Calculated properties

Task: estimate the GGA-PBEsol result for Ba2Al4Si3As in P-4m2.
Answer: formation energy -0.35 eV per atom

Task: estimate the PET-OMAD-S (machine-learned potential) result for KScTe2 in P-3m1.
Answer: volume 31.5 Å³ per atom

Q: What does r2SCAN+D3(BJ) give for BiSbSeTe2 in P2/m?
A: The electron effective mass is 0.10 electron masses.

Task: estimate the PET-OMat-S (machine-learned potential) result for RhNiCuSn in F-43m (remark: without LO-TO splitting).
Answer: highest zone-center phonon 208 cm⁻¹

Q: What does HSE06 give for MgSiSe3 in R-3?
A: The volume is 21.1 Å³ per atom.

Task: estimate the optPBE-vdW result for MgHfCu4 in F-43m.
Answer: volume 14.7 Å³ per atom

As measured, WP2 (Cmc21) has a volume of 14.64 Å³/atom (diffraction).
Q: What does HISS give for orthorhombic WP2?
A: The volume is 14.4 Å³ per atom.

When Sb2SeTe2 (R-3m) at ambient pressure is measured, the band gap is 0.34 eV (296 K, optical transmission).
Task: estimate the HSE06+D3(BJ) result for tetradymite-type Sb2SeTe2 (under 1 GPa) (remark: doubtful: the gap is so narrow that the bands may be crossed or inverted).
Answer: calculated band gap 0.08 eV

Q: What does r²SCAN give for Ti3Mo3IrAl in R3?
A: The density of states within about 0.2 eV of the Fermi level is 0.688 states/eV per atom.

Q: What does GGA-PBEsol give for half-Heusler TiIrAs (remark: doubtful)?
A: The static dielectric constant is 26.0.

Task: estimate the evGW0@PBEsol result for BaBr3 in P-1.
Answer: calculated band gap 4.22 eV

Task: estimate the GGA-PBEsol result for Cs2La2SSe3 in P3m1 (+0.75% (0001) biaxial strain).
Answer: volume 34.2 Å³ per atom

Q: What does LDA give for AgPdIn2Bi2 in F222?
A: The density of states within about 0.2 eV of the Fermi level is 0.432 states/eV per atom.

Q: What does GGA-PBEsol give for MgSnZn2O4 in Pmm2?
A: The volume is 13.3 Å³ per atom.

Q: What does GGA-PBEsol give for InAl2N3 in Imm2 (-0.5% (010) biaxial strain)?
A: The volume is 11.8 Å³ per atom.

Q: What does PET-MAD-S 1.6 (machine-learned potential) give for ScAuAg in I4mm (-2% uniaxial strain along [110])?
A: The volume is 18.3 Å³ per atom.